Calculated properties

| compound | symmetry | system | functional | remark | result | experiment |
|---|---|---|---|---|---|---|
| Mg3RhPd2Ga3 | P-62m | Cd substituting for Mg, 1 in 9 | DFT-HSE06 | - | substitution energy 0.61 eV | - |
| (1 1 0)-oriented tetragonal In₂SbSe surface | P4/mmm | 5.9-Å-thick slab | r2SCAN+D4+SOC | - | density of states within about 0.2 eV of the Fermi energy 0.296 states/eV per atom | - |
| monoclinic Ca₄H₃F₅ | Pm | - | SCAN | doubtful: it includes the strain energy of another functional's geometry | E_form -2.88 eV per atom | - |
| hexagonal UIrSn | P6̄2m | neutral U antisite on the Ir site (U_Ir) (next to 6 Sn and 3 U), pure-element reservoirs, 27-atom supercell | SevenNet-0 (machine-learned potential) | - | formation energy E_f 1.76 eV | - |
| trigonal Ba₅Nb₄O₁₅ | P3̄m1 | - | DFT-HSE06 | - | average volume per atom 14.3 A^3/atom | volume 14.28 Å³/atom (298 K, diffraction) |
| orthorhombic CuSbTe | Pnma | Fe-for-Cu substitution (Fe_Cu), substituted fraction x = 1/8 | BEEF-vdW | - | substitution energy 0.81 eV | - |
| Zr3TiRh4 | P4/mmm | Hf substituting for Zr (12-fold site), 1 in 12 | DFT-HSE06 | - | density of states within about 0.4 eV of the Fermi energy 0.656 states/eV per atom | - |
| (101̄0)-oriented hexagonal Sc₃Rh₂In₃ surface | P6̄2m | 6.4-Å-thick slab | DFT-r2SCAN | - | density of states within about 0.2 eV of the Fermi energy 0.815 states/eV per atom | - |
| monoclinic Mg₃Zn₄S₇ | Cm | neutral interstitial F atom (Fᵢ), supercell of 42 atoms | r2SCAN+rVV10 | - | computed widest DOS gap near the Fermi level EF 3.205 eV; computed HOMO-LUMO gap 0.000 eV | - |
| tetragonal Zr₂PtNi₃Si₄ | P4̄m2 | neutral Zr antisite on the Ni site (Zr_Ni) (5-fold site), supercell of 40 atoms | DFT-HSE06 | - | density of states within about 0.4 eV of the Fermi energy 0.381 states/eV per atom | - |
| tetragonal MgHgZn₂Te₄ | I4̄ | - | PET-MAD-S 1.6+D3(BJ) (machine-learned potential) | - | G_Hill 17.53 GPa; Young's modulus E in the Hill approximation 46.49 GPa; elastic stiffness constant C11 59.76 GPa; elastic stiffness constant C12 37.76 GPa; elastic stiffness constant C13 37.14 GPa; elastic stiffness constant C33 56.80 GPa | - |
| monoclinic Ru₃Pd₂Ni₃Ge₈ | Pm | neutral Ge antisite on the Ni site (Ge_Ni) (site 2 of 3), pure-element reservoirs, 32-atom supercell | DFT-PBEsol | - | formation energy E_f 2.28 eV | - |
| (0 0 1)-oriented tetragonal Pd₂Te surface | I4/mmm | 16.5-Å-thick slab | DFT-HSE06 | - | electron work function 4.16 eV | - |
| orthorhombic InAlS₃ | Cmc2₁ | - | PET-OMat-S+D3(BJ) (machine-learned potential) | - | average volume per atom 22.0 A^3/atom | - |
| (0 1 0)-oriented orthorhombic Sc₅Se₄S surface | Immm | 10.7-Å-thick slab | HSE12s | - | electron work function 2.94 eV | - |
| (1 1 0)-oriented monoclinic CdSbSe₂I surface | C2/m | 7.9-Å-thick slab | DFT-PBEsol | - | valence band maximum below the vacuum level 5.83 eV | - |